First-principles data

MgTlSbCl6 (space group P312); PBEsol; elastic constant C13: 14.16 GPa; elastic constant C33: 16.94 GPa; elastic constant C44: 8.19 GPa; Poisson's ratio (Hill average): 0.345; longitudinal speed of sound in a polycrystal: 2.803 km/s; transverse speed of sound in a polycrystal: 1.362 km/s
BaCu2O3 (space group No. 65); SevenNet-0 (machine-learned potential); volume: 15 Å³/atom
NiAs-type aluminum arsenide (space group No. 194); PBEsol+SOC; density of states within about 0.2 eV of the Fermi level: 0.201 states/eV per atom; mean Fermi velocity: 6.547 10⁵ m/s
Sc6PtAuIn4 (space group I4/mmm); r2SCAN; density: 7.323 g/cm³; mean distance to the nearest neighbour: 2.984 Å; mean distance from the Pt site to its 8 nearest neighbours: 2.869 Å
BeHg3S4 (space group No. 121); r2SCAN; formation energy: -0.5 eV/atom
Pd4PtAg4 (space group I4/mmm), -1% uniaxial strain along [001]; r2SCAN (remark: without LO-TO splitting); highest zone-center phonon: 176 cm-1
AlB2-type vanadium diboride (space group No. 191); SCAN; density of states within about 0.2 eV of the Fermi level: 0.381 states/eV per atom; mean Fermi velocity: 5.083 10⁵ m/s
Zn6TiO8 (space group No. 225); PBEsol+U; hole mass (harmonic mean over directions): 0.847 m_e
barium disulfide (BaS2) (space group No. 71), ε_biax = +3.6% in the (010) plane, all other strains zero; PBEsol (remark: without LO-TO splitting); highest zone-center phonon: 471 cm-1 [experiment: BaS2 (C2/c): highest zone-centre phonon 474 cm⁻¹ (nanostructure, Raman)]
Mg2AlTaO6 (space group No. 225); SevenNet-0 (machine-learned potential); lowest optical phonon at the zone centre (negative if imaginary): -312.1 cm⁻¹
BeMgCd2Te4 (space group No. 111), (001) in-plane biaxial strain of +0.8%; DD-r2SCANH; computed smallest direct gap: 2.722 eV
Cd3SSe2 (space group No. 36); PBEsol; formation energy: -0.6 eV/atom